First-principles data

Compound & Symmetry & Functional & Remark & ΔH$_f$ [eV per atom] & experiment \\
\hline
Mg$_4$S$_3$Te & Cm, no. 8 & PET-OMat-S (machine-learned potential) & - & -1.25 & - \\
GePbS$_6$Se$_2$Zr$_2$ & Cm, no. 8 & r2SCAN+rVV10 & - & -1.04 & - \\
CdHgZn$_5$O$_7$ (cadmium mercury zinc oxide) & R3m, no. 160 & GGA-PBEsol & - & -1.18 & - \\
La2HfN & Immm & HSE & - & -0.76 & - \\
K$_3$CdH$_5$ (potassium cadmium hydride) & I4/mcm, no. 140 & mBEEF & - & -0.26 & - \\
InNTi$_2$ MAX phase & - & optB88-vdW & doubtful: it includes the strain energy of another functional's geometry & -1.18 & - \\
barium aluminate (BaAl$_2$O$_4$) & C2, no. 5 & DFT-LDA & doubtful & -3.41 & BaAl2O4 (P63): formation enthalpy -3.441 eV/atom (298 K, Kubaschewski's thermochemical tables) \\
TiWP$_2$ (titanium tungsten phosphide) & P$\bar{3}$m1, no. 164 & RPA@r2SCAN & - & -0.77 & - \\
InGa5NP4As & R3 & HSE & - & -0.38 & - \\
SnSi4 & C2/m & HSE & - & 0.09 & - \\
Au$_3$Al$_2$ intermetallic & I4/mmm, no. 139 & r2SCAN-L & doubtful: it includes the strain energy of another functional's geometry & -0.22 & - \\
Ga$_5$In$_3$Sb$_8$ (gallium indium antimonide) & P3m1, no. 156 & r²SCAN & - & -0.20 & - \\